According to HSE03, a Bi substitutional on Si in β-silicon nitride (1 of 12 replaced) (remark: doubtful) has a cell spin magnetic moment of 0.000 μB and a highest spin moment of any atom of 0.000 μB.

In experiments on Cu2MnSnS4 (I-42m), the ordered moment is 4.28 μB (single crystal, for Mn, 2 K, single-crystal neutron diffraction). At the HSEsol level, stannite copper manganese tin sulfide in I4̄2m shows a highest spin moment of any atom of 4.403 μB.

At the PBE level, NiFe₇N₂ in P4/mmm shows a total magnetic moment per atom of 1.78 μB per atom.

According to r2SCAN, the (001) surface of S in Cmmm (15.5 Å film) has a density of states within about 0.2 eV of the Fermi energy of 0.496 states/eV per atom.

At the PBE level, a Ga substitutional on Hg in wurtzite mercury sulfide in P6₃mc (1 of 18 replaced) shows an a-axis length of 4.227 Å, a cell parameter along the c axis of 6.926 Å, an average nearest-neighbor distance at the 4-coordinate dopant site of 2.355 Å and a relative change in volume per atom of -0.489 %.

According to PBE+D3, a two-dimensional (2D) nanosheet of Sn₃S₂Se₄ (remark: doubtful) has a CBM depth below vacuum of 5.24 eV.

At the PBEsol level, a neutral Sb-on-Co antisite in CoSb3 in Im-3 (32-atom cell, Sb-rich) (remark: doubtful) shows a formation enthalpy of 3.40 eV.

Experiment gives bulk CuI (F-43m) a band gap of 2.95 eV (298 K). At the HSE06+D3(BJ) level, the (110) surface of γ-CuI in F-43m (4.2 Å film) shows a calculated electronic band gap of 3.28 eV.